Mo₅N₈Ti₃ [Pmm2] (-1.5% uniaxial strain along [001]) was studied in r2SCAN, where its lattice constant a equals 2.873 Å, its lattice constant b equals 11.20 Å, its lattice constant c equals 4.870 Å, its density equals 7.789 g/cm³, its mean distance to the nearest neighbour equals 2.136 Å and its shortest distance from Ti to its first shell of neighbours equals 2.120 Å.

Al₂GaInN₄ [P2/m] was studied in PBEsol, where its lattice constant a equals 5.212 Å, its lattice constant b equals 3.008 Å, its lattice constant c equals 5.235 Å, its density equals 6.313 g/cm³, its mean distance to the nearest neighbour equals 2.085 Å and its β of the conventional cell equals 109.3 °.

Cu₄S₄Ti [I4̄2m] (-1.5% biaxial strain in the (001) plane) was studied in PBEsol, where its lattice constant a equals 5.277 Å, its lattice constant c equals 10.65 Å, its density equals 4.819 g/cm³, its mean distance to the nearest neighbour equals 2.281 Å, its shortest distance from Ti to its first shell of neighbours equals 2.282 Å and its longest distance from Ti to its first shell of neighbours equals 2.282 Å.

In experiments on MoN (P63mc), a = 5.725, c = 5.608 Å (hexagonal, superstructure cell with doubled axes). In experiments on MoN (hexagonal), the density is 9.18 g/cm³ (theoretical density). Within r2SCAN, delta-MoN [P63mc] is found to have a lattice constant a of 5.749 Å, a lattice constant c of 5.640 Å, a density of 9.049 g/cm³ and a mean distance to the nearest neighbour of 2.143 Å.

Within PBEsol, ScInSi2O7 [C2] (-2% biaxial strain in the (001) plane) is found to have a lattice constant a of 6.439 Å, a lattice constant b of 8.410 Å, a lattice constant c of 4.806 Å, a density of 4.277 g/cm³, a mean distance to the nearest neighbour of 1.714 Å and a shortest distance from Sc to its first shell of neighbours of 2.063 Å.

Within LDA, O₉Sr₃Ti₂Zr [P3̄m1] (-1.5% uniaxial strain along [0001]) is found to have a lattice constant a of 5.591 Å, a lattice constant c of 6.738 Å, a density of 5.407 g/cm³, a mean distance to the nearest neighbour of 2.096 Å, a shortest distance from Sr to its first shell of neighbours of 2.739 Å and a longest distance from Sr to its first shell of neighbours of 2.807 Å.

Within PBE, ordered Si₀.₂₅Ge₀.₇₅O₂ [C2] (-0.8% biaxial strain in the (010) plane) is found to have a lattice constant a of 7.127 Å, a lattice constant b of 7.203 Å, a lattice constant c of 7.132 Å, a density of 3.392 g/cm³, a mean distance to the nearest neighbour of 1.708 Å and a shortest distance from Si to its first shell of neighbours of 1.633 Å.

Experiment gives unstrained Cr2Se3 (M (monoclinic, I2/m), C2/m) a density of 5.8 g/cm³. Experiment gives unstrained Cr2Se3 (R-3) a = 6.25, c = 17.28 Å (diffraction). Cr2Se3 [R-3] (+1.5% uniaxial strain along [0001]) was studied in PBEsol, where its lattice constant a equals 6.109 Å, its lattice constant c equals 17.19 Å, its density equals 6.116 g/cm³, its mean distance to the nearest neighbour equals 2.486 Å, its shortest distance from Se to its first shell of neighbours equals 2.484 Å and its longest distance from Se to its first shell of neighbours equals 2.502 Å.

ErMn2As2 [Cmcm] was studied in PBE, where its lattice constant a equals 4.062 Å, its lattice constant b equals 6.938 Å and its lattice constant c equals 14.45 Å.

As₂Ga₂InSb [Imm2] was studied in PBEsol, where its lattice constant a equals 4.190 Å, its lattice constant b equals 12.67 Å, its lattice constant c equals 5.951 Å, its density equals 5.530 g/cm³ and its mean distance to the nearest neighbour equals 2.518 Å.

CaMgGe2Si2 [R3m] (-1.5% uniaxial strain along [1-100]) was studied in PBEsol, where its lattice constant a equals 3.802 Å, its lattice constant c equals 29.65 Å, its density equals 3.532 g/cm³, its mean distance to the nearest neighbour equals 2.590 Å, its shortest distance from Ge to its first shell of neighbours equals 2.459 Å and its longest distance from Ge to its first shell of neighbours equals 2.473 Å.

Within PBE, SnWO5 [I4mm] (at 12 GPa) is found to have a lattice constant a of 5.305 Å, a lattice constant c of 8.459 Å, a density of 5.337 g/cm³, a mean distance to the nearest neighbour of 1.834 Å, a shortest distance from W to its first shell of neighbours of 1.749 Å and a longest distance from W to its first shell of neighbours of 1.849 Å.

Within PBE, BCFeTm [P4₁] is found to have a lattice constant a of 3.723 Å and a lattice constant c of 14.38 Å.

As measured, O4TaY (phase not stated) at ambient pressure has a density of 7.5 g/cm³ (Nb-activated phosphor). Within PBE, O₄TaY [Cmmm] (at 7.5 GPa) is found to have a lattice constant a of 6.870 Å, a lattice constant b of 7.046 Å, a lattice constant c of 3.211 Å, a density of 7.133 g/cm³, a mean distance to the nearest neighbour of 2.019 Å and a mean distance from the Ta site to its 6 nearest neighbours of 2.012 Å.

Within PBEsol, HfZrNbN3 [P3m1] (+4.5% uniaxial strain along [0001]) is found to have a lattice constant a of 3.118 Å, a lattice constant c of 8.111 Å, a density of 9.836 g/cm³, a mean distance to the nearest neighbour of 2.234 Å, a shortest distance from N to its first shell of neighbours of 2.223 Å and a longest distance from N to its first shell of neighbours of 2.304 Å.

Within PBE, ScGaN2 [P3m1] (+1% biaxial strain in the (11-20) plane) is found to have a lattice constant a of 3.410 Å, a lattice constant c of 5.366 Å, a density of 4.427 g/cm³, a mean distance to the nearest neighbour of 2.013 Å, a shortest distance from Sc to its first shell of neighbours of 2.061 Å and a longest distance from Sc to its first shell of neighbours of 2.163 Å.